Computed values

CsCl-type NiBe by r²SCAN+rVV10 -> cell volume per atom 8.6 Å³/atom
monoclinic Rb₂BiO₃ (C2) by DFT-r2SCAN -> cell volume per atom 18.9 Å³/atom
trigonal Gd₂AgGa₃ (P3m1) by DFT-r2SCAN -> cell volume per atom 21.3 Å³/atom
monoclinic Zn₃Sn₃As₂P₄ (Cm) by DFT-r2SCAN -> calculated density 4.86 g/cc, energy above the lowest-energy combination of other phases 58 meV atom⁻¹, cohesive energy per atom 3.00 eV per atom, density of states at the Fermi level 0.01 per eV per atom
hexagonal HfCo₃B₂ (P6/mmm) by DFT-r2SCAN -> cell volume per atom 10.0 Å³/atom [experiment: volume 10.27 Å³/atom (diffraction)]
tetragonal TaPO₂N₂ (I4₁md) by r²SCAN+rVV10 -> E_f -1.80 eV per atom
Li2MgCl4 (Imma) by DFT-PBE -> total magnetic moment per atom 0.00 μB per atom
monoclinic BiCdSe₂I (C2/m) by optB86b-vdW -> E_f -0.47 eV per atom
C14 W₂Co₃Si by DFT-PBE -> cell volume per atom 12.1 Å³/atom
orthorhombic CaNb₂O₄ (Pmc2₁) by DFT-r2SCAN -> calculated density 5.46 g/cc, energy above the lowest-energy combination of other phases 26 meV atom⁻¹, cohesive energy per atom 6.66 eV per atom
orthorhombic KGaO₂ (Ima2) by DFT-r2SCAN -> E_f -2.02 eV per atom
PrRu3B2 (P6/mmm) by DFT-PBE (remark: 4f levels left out) -> calculated energy band gap 0.00 eV